Simulation summary

Within r2SCAN+rVV10, monoclinic C<sub>6</sub>Cl<sub>4</sub>O<sub>2</sub> (space group P2<sub>1</sub>/c, No. 14) (at 3 GPa) is found to have a hole mass (harmonic mean over directions) of 1.668 m_e.

Within EAM (force field), half-Heusler ZrPdPb (remark: without LO-TO splitting) is found to have a highest zone-center phonon of 140 cm⁻¹.

monoclinic C<sub>7</sub>H<sub>4</sub>Br<sub>2</sub>Se (space group P2<sub>1</sub>/m, No. 11) was studied in r2SCAN+D3(BJ)-ATM (remark: doubtful), where its hole mass (harmonic mean over directions) equals 3.095 m_e.

monoclinic dibarium trisilicate (space group C2/m, No. 12) was studied in rigid-ion Morse (force field), where its volume equals 13.9 Å³ per atom. In experiments on Ba2Si3O8 (P21), the volume is 15.67 Å³/atom (diffraction).

NiSb4Te7 (space group P-3m1) (at 4 GPa) was studied in rev-vdW-DF2, where its volume equals 27.4 Å³ per atom.

UPt2In (space group Fm-3m) was studied in r2SCAN+SOC (remark: not the ground state), where its calculated band gap equals 0.00 eV.

tetragonal Mg<sub>2</sub>CuAlSe<sub>4</sub> (space group I-4, No. 82) (at 6 GPa) was studied in hybrid DFT (HSE06), where its lattice constant a equals 5.619 Å, its lattice constant c equals 11.16 Å, its density equals 4.291 g/cm³, its mean distance to the nearest neighbour equals 2.388 Å and its mean distance from the Al site to its 4 nearest neighbours equals 2.347 Å.

tetragonal Co<sub>3</sub>Cu<sub>5</sub> (space group P4/mmm, No. 123) was studied in DFT (PBEsol), where its density equals 9.332 g/cm³, its mean distance to the nearest neighbour equals 2.445 Å, its lattice constant a equals 2.445 Å and its mean distance from the Cu site to its 12 nearest neighbours equals 2.501 Å.